Calculated properties

SiSbTe3 (R-3) by HSE06+D3 => atomic volume 32.4 Å3/atom
Sb2AsTe2 (C2/m) by rev-vdW-DF2 => E_form -0.04 eV per atom
Ba2AgIn2 (C2/m) by PET-OMAD-S (machine-learned potential) => frequency of the lowest Γ-point optical mode (negative values denote imaginary frequencies) 40.08 1/cm
Hf2N2O (P21/m), (010) facet, 3.4 Å film by HSE06 hybrid DFT => calculated min. direct gap 3.298 eV
NiPd7Al8 (R3) by r2SCAN meta-GGA => E_form -0.89 eV per atom
MnCO3 (P2/c), Ge substituting for C, 1 in 6 by r2SCAN meta-GGA (remark: not the ground state) => unit cell dimension a 3.956 Å, lattice parameter b 4.869 Å, unit-cell edge length c 6.040 Å, doped-site bond distance d_avg, averaged over the 3 nearest neighbours 1.715 Å, relative variation of the volume per atom 4.178 %
RbKMgH4 (I4mm), neutral K interstitial, 63-atom cell, from the pure elements by r2SCAN meta-GGA => formation energy 3.02 eV
NaAsS2 (Cc), Cl atom occupying a S lattice site (Cl_{S}) (4-fold site), 1 in 16 by HSE06 hybrid DFT (remark: doubtful) => calculated widest band gap in the vicinity of the Fermi level 1.037 eV; vs observed: undoped NaAsS2 (P21/c): band gap = 2.23 eV
BaZrO3 (barium zirconate) (R-3) by HSE06 hybrid DFT => atomic volume 16.3 Å3/atom; vs observed: BaZrO3 (Pm-3m): volume = 14.73 Å³/atom (diffraction)
Y3Sn7 (Cmmm), neutral Sn vacancy (site 3 of 4), 30-atom cell, Y-rich by r2SCAN meta-GGA => formation energy -0.11 eV
GaBSb2 (R3m), neutral Ga antisite on the B site (Ga_{B}), 28-atom cell, from the pure elements by PET-OMat-S (machine-learned potential) => formation energy -1.62 eV
Hf2Ta3Si4 (P21/c), neutral missing Si atom (v_{Si}) (next to 3 Hf, 1 Si and 5 Ta), 36-atom cell, from the pure elements by r2SCAN meta-GGA => formation energy 2.60 eV
In4Ga2As3Sb3 (P1) by r2SCAN meta-GGA => unit cell dimension a 4.383 Å, lattice parameter b 8.782 Å, unit-cell edge length c 9.743 Å
CaRhP (P213) by SevenNet-0 (machine-learned potential) (remark: without LO-TO splitting) => maximum zone-center phonon frequency (no LO-TO splitting) 338 1/cm
Ca3Ag8Ga (Cm), neutral missing Ag atom (v_{Ag}) (site 2 of 4), 36-atom cell by DFT-LDA => D(E) averaged from about 0.4 eV below to about 0.4 eV above E_F 0.425 states/eV per atom
Sr2Ru3O8 (C2/m) by DFT (PBEsol) (remark: doubtful) => E_form -1.65 eV per atom
GaAl4BN6 (P3), C atom occupying a N lattice site (C_{N}) (site 1 of 4), 1 in 18 by PBEsol+SOC => M_tot per cell 0.998 Bohr magnetons, maximum local spin moment 0.299 Bohr magnetons, maximum magnitude of the site-projected orbital moment 0.002 Bohr magnetons
Ba2SrAg (Pnma), (100) facet, 12.7 Å film by r²SCAN+SOC => D(E) averaged from about 0.2 eV below to about 0.2 eV above E_F 1.274 states/eV per atom
CdZnSeTe (I212121), neutral Zn vacancy, 32-atom cell by DFT (PBEsol) => calculated widest band gap in the vicinity of the Fermi level 0.669 eV, calculated energy gap between occupied and unoccupied states 0.000 eV
Mo3Ni2N (P4132), neutral C interstitial (C_{i}), 24-atom cell, from the pure elements by DFT (PBEsol) => formation energy 1.97 eV
BaSrTiNbO6 (F-43m), Sc atom occupying a Sr lattice site (Sc_{Sr}), 1 in 4 by r2SCAN meta-GGA (remark: doubtful: the k-mesh, or the interpolation on it, may be too coarse) => D(E) averaged from about 0.4 eV below to about 0.4 eV above E_F 0.264 states/eV per atom
Cu2Sb-type MnAlGe (P4/nmm), Ti substituting for Mn, 1 in 8 by DFT (PBEsol) => D(E) averaged from about 0.4 eV below to about 0.4 eV above E_F 0.509 states/eV per atom, spin polarisation in the vicinity of the Fermi level -14.84 %, M_tot per cell 13.91 Bohr magnetons, maximum local spin moment 2.085 Bohr magnetons
K2PdF3Cl (Amm2), neutral Pd vacancy, 28-atom cell, from the pure elements by DFT (PBEsol) => formation energy 3.09 eV
BaZrF6 (barium hexafluorozirconate) (Cmme) by BEEF-vdW => calculated VBM–CBM gap 6.68 eV
PtNiCuAl3 (P3m1), Cd atom occupying a Cu lattice site (Cd_{Cu}), 1 in 6 by HISS => D(E) averaged from about 0.4 eV below to about 0.4 eV above E_F 0.201 states/eV per atom
WC-type molybdenum monocarbide by DFT-LDA => D(E) averaged from about 0.4 eV below to about 0.4 eV above E_F 0.234 states/eV per atom
VAu8 (I4/mmm), (001) surface, 6.0 Å film by DFT (PBEsol) (remark: not the ground state) => magnetic moment 0.34 μB per atom
Ca2ZrO4 (Pbam) by DFT (PBEsol) => Debye temperature derived from elastic moduli 575.4 K
GaAlP2 (R-3m), (11-20) facet, 9.6 Å film by SG4 => electron affinity χ 4.31 eV
KP (P212121), (100) surface, 12.0 Å film by r2SCAN meta-GGA => electron affinity χ 2.40 eV
InGa3PAs3 (Pmm2), Si substituting for Ga (next to 3 As and 1 P), 1 in 12 by SCAN+rVV10 (remark: doubtful: it includes the strain energy of another functional's geometry) => substitutional energy 1.55 eV
In5As2Sb3 (Cm), Se atom occupying a Sb lattice site (Se_{Sb}) (site 2 of 3), 1 in 9 by optB88-vdW => calculated energy gap between occupied and unoccupied states 0.000 eV